Pt2Ti3Si4 (P3m1); PET-OMat-S (machine-learned potential) (remark: without LO-TO splitting); highest-frequency Γ mode without LO–TO splitting 421 cm⁻¹
MgCu2O3 (Cmmm); PBEsol; average volume per atom 10.3 Å^3/atom [measured: MgCu2O3 (Pmmn): volume = 9.94 Å³/atom (diffraction)]
Sc3Au2Zn2Sn2 (Cm); r2SCAN; volumetric mass density 8.410 g/cm^3; nearest-neighbor distance averaged over all atoms 2.688 angstrom; cell parameter a 10.22 angstrom; b lattice parameter 4.532 angstrom; unit cell dimension c 8.613 angstrom; conventional unit cell angle β 117.4 deg
FeWP2 (P-6m2); LAK (remark: doubtful: it includes the strain energy of another functional's geometry); heat of formation -0.06 eV/atom
In4BAs3Sb2 (R3m), ε_biax = +1% in the (11-20) plane; r2SCAN; average volume per atom 28.1 Å^3/atom
Hf2ZrO (Cc), ε_biax = +1% in the (001) plane; HSE06; calculated bandgap 0.00 eV
BaBiCuTe3 (Cmcm); WC; calculated bandgap 0.72 eV
ordered ZnS0.6Se0.4 (R3m), -2.25% uniaxial strain parallel to [0001]; MACE-MPA-0+D3(BJ) (machine-learned potential); strain energy 3.717 meV atom⁻¹; axial stress under uniaxial loading (tensile positive) -2.518 GPa
LiFeC2O6 (R-3); r2SCAN (remark: not the ground state); magnetization M 0.50 μ_B/atom
Cd2Mg4S5Se (P3m1); r2SCAN; electron effective mass 0.27 m_e
YTeS (Cm); HSE06; volumetric mass density 4.771 g/cm^3; nearest-neighbor distance averaged over all atoms 2.665 angstrom; cell parameter a 10.20 angstrom; b lattice parameter 4.705 angstrom; unit cell dimension c 7.217 angstrom; conventional unit cell angle β 92.31 deg
CaPt2AlSn (P4/nmm); vdW-DF3-opt2; average volume per atom 20.2 Å^3/atom
ordered Hf0.5Zr0.5TiNiRu (P-4m2); HSE06 (remark: without LO-TO splitting); highest-frequency Γ mode without LO–TO splitting 288 cm⁻¹
TaCr2B4 (Immm); PBEsol; heat of formation -0.60 eV/atom
Cr3Ni5 (Cmmm); revTPSS (remark: doubtful); calculated bandgap 0.00 eV
magnesium telluride (P42/mnm), -0.5% uniaxial strain parallel to [100]; HSE06; onset of the high-absorption region (α ≥ 10/μm) 4.191 eV; optical reflectivity at a wavelength of 589 nm 15.65 %; index of refraction n for 589 nm light 2.309; extinction coefficient at 589 nm 0.000; index of refraction n for 193 nm light 2.178; extinction coefficient at 193 nm 2.131
La2Y2PtCu3 (Pmm2), Pmm2 order with 75% unlike pairs; MACE-MPA-0 (machine-learned potential); average volume per atom 23.7 Å^3/atom
monoclinic copper germanium sulfide; HSE06 (remark: doubtful: it includes the strain energy of another functional's geometry); ΔE vs. Imm2 order -5.088 meV atom⁻¹
CaNi2Pd2Ga6 (Amm2); r2SCAN-L; electronic DOS in a window of about ±0.4 eV centered on the Fermi energy 0.374 states/eV per atom
Pd5Cu3 (I4mm), lattice parameters set to Ag5Cu3 values; PET-MAD-S 1.6 (machine-learned potential); c44 49.49 GPa; Poisson's ratio (Hill) 0.324; longitudinal wave velocity of the polycrystalline aggregate 3.785 km s⁻¹; shear sound speed (polycrystalline) 1.930 km s⁻¹; θD from the mean sound velocity 260.0 K
Ru7Ni (Pmmm); HSE12s; calculated bandgap 0.00 eV
Zr2SSe3 (P-1); r2SCAN+D3(BJ); hole effective mass (harmonic mean over directions) 0.312 m_e
ordered CoIr2Ga0.5Al0.5 (P4/mmm); LDA; c13 257.9 GPa; c33 322.1 GPa; c44 141.3 GPa; largest atomic spin magnetic moment 1.842 μ_B; element-resolved orbital moment for the most magnetic element 0.065 μ_B; Poisson's ratio (Hill) 0.371
PbMoSe4 (P-1); PBEsol; softest optical mode frequency at q = 0 (negative if unstable) 26.15 cm⁻¹